## YCo3B2 (space group #191), at 5 GPa
PBEsol results
mean atomic volume: 10.3 Å^3/atom
lab value: YCo3B2 (P6/mmm) at ambient pressure: volume 11.18 Å³/atom (diffraction)

## SrAu2MgGe (space group Imm2)
r²SCAN+SOC results
heat of formation: -0.62 eV atom⁻¹

## In5P4Sb (space group #119)
GW (G0W0@r²SCAN) results
computed energy gap: 0.71 eV

## Cu2Co2PtNi (space group #123), -0.5% biaxial strain in the (001) plane
SevenNet-l3i5 (machine-learned potential) results
wavenumber of the lowest-lying optical phonon at the Brillouin zone centre (negative if imaginary): 75.28 cm⁻¹